compound & functional & average volume per atom [Å^3/atom] & expt. \\
\hline
L12 TaCo$_3$ & DFT (PBEsol) & 11.5 & volume = 12.36 Å³/atom (diffraction) \\